First-principles data

crystal & symmetry & system & theory & remark & result & expt. \\
\hline
C$_3$Hf$_2$Si$_3$Sn$_2$ & R3m, rhombohedral & - & PET-OMat-S (machine-learned potential) & - & mean atomic volume 17 Å^3/atom & - \\
14H-CSi & P3m1, trigonal & +1.6% isotropic strain within the (0001) plane & MACE-MPA-0 (machine-learned potential) & - & mean atomic volume 11 Å^3/atom & unstrained CSi (P3m1): volume 10.35 Å³/atom (diffraction) \\
GeO$_8$Si$_3$ & C2, monoclinic & [010]–[001] shear strain: +3.38% & PBEsol & doubtful & hole effective mass (harmonic mean over directions) 2.551 m0 & - \\
BaSrZr2O6 & Amm2 & +2% biaxial strain in the (001) plane, other dimensions held & rigid-ion Morse (force field) & doubtful & energy relative to the unstrained structure 14.51 meV/atom; avg. in-plane stress (+ = tension) 7.561 GPa & - \\
Ba$_3$F$_{16}$Mn$_4$Sr & Cm, monoclinic & - & PBE+U & - & largest local magnetic moment (spin contribution) 4.670 Bohr magnetons & - \\
GaInSb$_2$ & P3m1, trigonal & - & PET-OMat-S (machine-learned potential) & - & Voigt–Reuss–Hill shear modulus 20.95 GPa; Young's modulus (Voigt–Reuss–Hill average) 53.35 GPa; c$_{11}$ 68.37 GPa; c$_{12}$ 27.77 GPa; c$_{13}$ 19.34 GPa; c$_{33}$ 83.22 GPa & - \\
Cl$_6$Re & R$\bar{3}$, rhombohedral & -2% axial strain in the [0001] direction & LDA & doubtful & energy relative to the unstrained structure 1.553 meV/atom; axial stress under uniaxial loading (tensile positive) -1.225 GPa & - \\
TaW & Cmmm & +3% uniaxial strain along [100] & r²SCAN & - & electronic DOS in a window of about ±0.2 eV centered on the Fermi energy 0.697 states/eV per atom; mean magnitude of the group velocity on the Fermi surface 6.601 10⁵ m/s; energy relative to the unstrained structure 10.44 meV/atom; axial stress under uniaxial loading (tensile positive) 6.870 GPa & - \\
Mn$_3$Ni & Pm$\bar{3}$m, cubic & - & PBE & not the ground state & theoretical density 8.681 g/cm3; average nearest-neighbor distance 2.473 Å; lattice constant a 3.497 Å; average distance from the Mn site to its 12 nearest neighbors 2.473 Å & - \\
Cd$_2$MgO$_4$Sn & Pmm2, orthorhombic & +1.6% isotropic strain within the (001) plane & PBE & - & energy relative to the unstrained structure 2.264 meV/atom; avg. in-plane stress (+ = tension) 1.390 GPa & - \\
Sn2AsBr & Amm2 & - & rVV10 & - & lattice constant a 4.327 Å; lattice parameter b 4.385 Å; length of lattice vector c 12.32 Å; theoretical density 5.573 g/cm3; average nearest-neighbor distance 2.875 Å; d$_{min}$(Sn–first shell) 2.656 Å & - \\
C$_2$SiTi & P3m1, trigonal & - & PET-MAD-S 1.6 (machine-learned potential) & - & minimum optical phonon frequency ω$_{min}$ at the Γ point (imaginary modes negative) 122.8 cm-1 & - \\
La$_2$MgMoO$_6$ & R$\bar{3}$, rhombohedral & - & PBE & - & net magnetic moment μ 0.2 Bohr magnetons per atom & - \\
B2 RuTi & - & - & r²SCAN & - & mean atomic volume 14 Å^3/atom & volume 14.47 Å³/atom (diffraction) \\
CdCl$_2$ & R$\bar{3}$m, rhombohedral & +4.5% equibiaxial strain in (0001), other strain components zero & PBE+D3(BJ) & without LO-TO splitting & highest Γ-point phonon frequency 205 cm-1 & - \\
marcasite-type P$_2$Ru & Pnnm, orthorhombic & - & GW (G₀W₀@PBE) & - & theoretical electronic band gap 0.9 eV & band gap 1.0 eV (powder, 300 K, handbook value) \\